DFT results

Ga2Ag3Fe3 (space group No. 47) / MACE-MPA-0 (machine-learned potential) / V/N: 15 Å^3/atom
ordered Na0.5Li0.5SbF6 (space group No. 166), biaxial ε∥ = +0.8%, (10-10) plane / PBE / CBM effective mass: 0.98 m₀
Pd (palladium) (space group No. 225) / r²SCAN / elastic constant C44: 64.05 GPa / polycrystalline Poisson's ratio ν (Hill average): 0.395 / polycrystalline longitudinal elastic wave velocity vl: 4.521 km s⁻¹ / isotropic aggregate VS: 1.885 km s⁻¹ / Debye temperature from elastic constants: 257.0 K; vs measured: C44 71.73 GPa (fcc, single crystal, 300 K, adiabatic), Poisson's ratio 0.375, longitudinal speed of sound 4.68 km/s (polycrystal), transverse speed of sound 1900 m/s (fcc), Debye temperature 275 K (fcc, calorimetric, approximate)
spinel cadmium aluminate (space group No. 227), ε_[001] = -0.8%, uniaxial / PBEsol / V/N: 11 Å^3/atom
NaMg4Sc (space group F-43m), +1.2% uniaxial strain along [111] / PBEsol / density of states within about 0.2 eV of the Fermi energy: 0.874 states/eV per atom / total energy per atom referenced to zero strain: 0.770 meV/atom / uniaxial stress σ (positive in tension): 0.843 GPa
NbVC2 (space group No. 227) / PBE / density of states within about 0.4 eV of the Fermi energy: 0.470 states/eV per atom / ΔE vs. R-3m order: 1.181 meV/atom
BiGaTe3, sheet, on the lattice of BiSbTe3 / PBEsol (remark: doubtful) / conduction band minimum below the vacuum level: 4.4 eV
CoCaO2 (space group No. 123), ε_[100] = +1%, uniaxial / PBE / V/N: 12 Å^3/atom
Ag2S (silver sulfide) (space group No. 63), biaxial ε∥ = +1.2%, (100) plane / PBEsol (remark: doubtful) / static k value: 13; vs measured: unstrained Ag2S (P21/c): static permittivity 10 (300 K)
Ga2S3 (space group R-3c) / PBE / CBM effective mass: 0.08 m₀
YLaTe3 (space group No. 156) / LDA / directionally averaged hole effective mass (harmonic mean): 0.200 m₀
NbZrSr2O6 (space group No. 123) / MACE-MPA-0 (machine-learned potential) / lowest optical-branch frequency at the BZ center (negative for an imaginary mode): -80.54 1/cm
GaAs (space group P63mc), on the lattice of InAs / SevenNet-l3i5+D3(BJ) (machine-learned potential) / elastic constant C44: 24.26 GPa / polycrystalline Poisson's ratio ν (Hill average): 0.044 / polycrystalline longitudinal elastic wave velocity vl: 3.542 km s⁻¹ / isotropic aggregate VS: 2.447 km s⁻¹ / Debye temperature from elastic constants: 259.4 K; vs measured: unstrained GaAs (F-43m): Poisson's ratio 0.24, longitudinal speed of sound 5.24 km/s, transverse speed of sound 3.35 km/s (300 K); unstrained GaAs (zincblende, F-43m): Debye temperature 344 K (300 K)
RbFeMo2O8 (space group P-3m1), +3% uniaxial strain along [1-100] / LDA / largest single-site spin moment (m_max): 0.887 μ_B / total energy per atom referenced to zero strain: 4.134 meV/atom / uniaxial stress σ (positive in tension): 3.054 GPa; vs measured: unstrained RbFeMo2O8 (P-3): ordered moment 3.9 μB (for Fe, 2 K, neutron diffraction)
TiNbRu2 (space group Fm-3m) / PBE / V/N: 15 Å^3/atom
NiAs-type platinum monobismuthide (space group No. 194) / PBEsol / ΔHf: -0.3 eV atom⁻¹
oP10-iron tetraboride / PET-OMat-S (machine-learned potential) / V/N: 7 Å^3/atom; vs measured: volume 7.28 Å³/atom (diffraction)
MoTiNbN3 (space group No. 38), biaxial ε∥ = +0.8%, (001) plane / r²SCAN / calculated Eg: 0.0 eV
NiCo3Fe4 (space group No. 139), biaxial ε∥ = -1.2%, (100) plane / EAM (force field) / total energy per atom referenced to zero strain: 3.578 meV/atom / average in-plane stress (tensile positive): -4.308 GPa
Cu3Co5 (space group No. 187), biaxial ε∥ = +1.2%, (0001) plane / PBE / density of states within about 0.2 eV of the Fermi energy: 0.821 states/eV per atom / spin polarization near EF: -59.83 % / largest single-site spin moment (m_max): 1.752 μ_B / total energy per atom referenced to zero strain: 3.234 meV/atom / average in-plane stress (tensile positive): 4.165 GPa
ordered CdSe0.8Te0.2 (space group No. 119) / Stillinger-Weber (force field) / elastic constant C44: 32.53 GPa / polycrystalline Poisson's ratio ν (Hill average): 0.268 / polycrystalline longitudinal elastic wave velocity vl: 3.885 km s⁻¹ / isotropic aggregate VS: 2.189 km s⁻¹ / Debye temperature from elastic constants: 236.3 K
Ga6P2AsSb3 (space group Pm), -2.4% biaxial strain in the (001) plane / PBEsol / total energy per atom referenced to zero strain: 13.16 meV/atom / average in-plane stress (tensile positive): -3.631 GPa
Cu2PbO2 (space group C2/c), +3.38% shear strain between [001] and [010] / PW91 / calculated Eg: 0.6 eV; vs measured: unstrained Cu2PbO2 (C2/c): band gap 1.7 eV (powder, optical measurement)
AlBN2 (space group No. 160) / PBE (remark: without LO-TO splitting) / highest optical phonon frequency at Γ: 1006 1/cm